We ran PET-MAD-S 1.6 (machine-learned potential) on PbGeSi4N8 (R3m) and found that its heat of formation is -0.38 eV per atom. When NaCdSb (Pnma) (+1.6% biaxial strain in the (001) plane) is calculated with MACE-MPA-0 (machine-learned potential) (remark: without LO-TO splitting), the maximum zone-center phonon frequency (no LO-TO splitting) is 136 cm^-1. When TaVSe5 (I4mm) is calculated with vdW-DF-cx (remark: doubtful), the highest spin moment of any atom is 0.431 μB. We ran GGA-PBEsol on MgZn5O6 (P31m) and found that its volume is 11.9 Å³/atom. We ran GGA-PBE on ordered Na0.5Li0.5I3O8 (P-4) (+1.6% biaxial strain in the (100) plane, other dimensions held) (remark: doubtful) and found that its hole conductivity effective mass (directional harmonic mean) is 3.270 mₑ. We ran r²SCAN on FePd (Pm-3m) (at 1.5 GPa) (remark: not the ground state) and found that its net magnetization is 1.77 Bohr magnetons per atom. In experiments on Fe0.5Pd0.5 (alloy, Fm-3m) at ambient pressure, the saturation moment per atom is 1.586 μB. We ran GGA-PBE on NaLaHf2O6 (I-42m) (remark: doubtful) and found that its electron effective mass is 1.03 mₑ. When sphalerite (ZnS) is calculated with GW (G0W0 from PBE), the calculated band gap Eg is 3.32 eV. When it is measured, the band gap is 3.68 eV (zinc blende, direct, bulk). We ran MACE-MPA-0 (machine-learned potential) on Co11Pd3 (P3m1) (-2.4% biaxial strain in the (0001) plane) and found that its volume is 11.6 Å³/atom. We ran GGA-PBE on LaMn4Bi12 (Im-3) and found that its volume is 29.3 Å³/atom. We ran LDA on TiSi4C5 (R3m) (at 4 GPa) and found that its electron effective mass is 1.08 mₑ. We ran PET-OMat-S (machine-learned potential) on ordered Ge0.25Si0.75 (R3m) (-1% biaxial strain in the (0001) plane) and found that its lowest optical phonon frequency at Γ (imaginary shown as negative) is 95.62 cm^-1. We ran PBE+U on Cs2Fe3HfF12 (C2/m) and found that its heat of formation is -3.17 eV per atom. When LiCdP (F-43m) (on the lattice of LiZnP) is calculated with GGA-PBEsol, the lowest optical phonon frequency at Γ (imaginary shown as negative) is 286.9 cm^-1, the ε∞ (isotropic average) is 9.925, the orientationally averaged refractive index in the long-wavelength limit is 3.150 and the linear birefringence (e-ray index minus o-ray index) is 0.000. When Ag3P (P63/mmc) is calculated with GGA-PBE, the volume is 18.0 Å³/atom. When ordered In0.5Ga0.5Sb (P3m1) is calculated with MS2, the volume is 31.3 Å³/atom.